* rhombohedral BaLa2HfO6 (R3): HSE06+BSE n(589 nm) with excitonic effects 2.121
* LiAlO2 (P41212): GGA-PBEsol volume per atom 10.5 Å3/atom; vs expt.: volume 10.43 Å³/atom (345 K, diffraction)
* beta-WB, +1% strain along the [001] axis, no transverse cell relaxation: PET-MAD-S 1.6 (machine-learned potential) (remark: without LO-TO splitting) maximum zone-center phonon frequency (no LO-TO splitting) 632 cm^-1
* orthorhombic La2SeO5 (Aem2): HSE06+D3(BJ) calculated direct band gap 5.039 eV
* tetragonal Tl2SeBr6 (I4/m): DFT-LDA elastic stiffness constant C44 5.49 GPa, VRH Poisson's ratio 0.383, longitudinal sound velocity v_l (polycrystalline) 2.403 km s⁻¹, polycrystalline transverse sound velocity 1.046 km s⁻¹, θ_D from elastic constants 115.2 K
* tetragonal Y4NbV3Si4 (I-42m), with the lattice vectors of Sc4NbV3Si4: r2SCAN meta-GGA ⟨d_NN⟩ 2.596 angstrom, avg. NN distance at the Y site (5 neighbors) 2.842 angstrom
* tetragonal LaZn3Ge (I4mm): GGA-PBEsol bulk modulus 84 GPa
* 2H-CuAlO2 (P63/mmc), +1% biaxial strain in the (11-20) plane: DD-RSH-CAM calculated direct band gap 5.078 eV
* orthorhombic ordered ScSb0.2P0.8 (Immm): HSE06 hybrid DFT formation energy per atom -1.55 eV per atom
* Ba2SrSO6 (Fm-3m): HSE06 hybrid DFT calculated band gap 5.41 eV
* MgPb3S4 (C2/m): r2SCAN meta-GGA (remark: without LO-TO splitting) maximum zone-center phonon frequency (no LO-TO splitting) 261 cm^-1
* trigonal Ru2CuAl3 (P3m1): optB88-vdW DOS near E_F (about ±0.2 eV) 0.605 states/eV per atom